First-principles data

HSEsol predicts that Ba2CaZrH2O4 [P4/mbm] has a V/N of 15.1 Å³ per atom. r2SCAN+U predicts that BeNiAl4O8 [R-3m] has a V/N of 8.8 Å³ per atom. r²SCAN gives GeSi4P5 [P42/m] a V/N of 26.8 Å³ per atom. r2SCAN+rVV10 gives HgNb2Mo6P4Se8 [P-6m2] (no spin) a V/N of 21.9 Å³ per atom. r²SCAN predicts that TlZr4O2N3 [R-3m] has a V/N of 14.2 Å³ per atom. r²SCAN predicts that GaBF4 [Pnma] has a V/N of 13.9 Å³ per atom. r2SCAN+U gives NiPtO3 [R-3] a V/N of 10.6 Å³ per atom. GGA-PBEsol gives TaGaSb [P4/nmm] a V/N of 18.7 Å³ per atom. r2SCAN+rVV10 gives ZnAlSe2 [P-3m1] a V/N of 23.8 Å³ per atom. r2SCAN+rVV10 predicts that scheelite-type CaZnF4 has a V/N of 12.5 Å³ per atom. In the lab, it shows a volume of 13.00 Å³/atom (diffraction). r²SCAN predicts that RuZn3 [I4/mmm] has a V/N of 13.5 Å³ per atom. r²SCAN predicts that Pd2Be9Zn [P-4m2] has a V/N of 9.3 Å³ per atom. r²SCAN predicts that TlBa2InO5 [Ima2] has a V/N of 17.3 Å³ per atom. r2SCAN+D4 gives Sc2TaS6 [R-3] a V/N of 21.2 Å³ per atom. r²SCAN predicts that LiTi3O4 [I4/mmm] has a V/N of 9.2 Å³ per atom. r²SCAN gives K2NaIrH6 [Fm-3m] a V/N of 12.9 Å³ per atom. r²SCAN gives Ni2Sn4Te [R-3m] a V/N of 22.9 Å³ per atom. r²SCAN gives ZnSc4Ga2GeS12 [P21] a V/N of 23.1 Å³ per atom. r²SCAN gives Mo4SeS7 [P63mc] a V/N of 19.4 Å³ per atom. r2SCAN+rVV10 predicts that Ga2GeSe4 [P21] has a V/N of 25.9 Å³ per atom. r²SCAN gives MgZr12CdC6Te4 [P-6] a V/N of 18.3 Å³ per atom. r²SCAN gives Ti3W4C7 [R-3m] a V/N of 10.2 Å³ per atom. r²SCAN predicts that TlScZr2Se6 [P-31m] has a V/N of 31.0 Å³ per atom. r²SCAN predicts that Os4ZnAl6Si [C2] has a V/N of 13.6 Å³ per atom.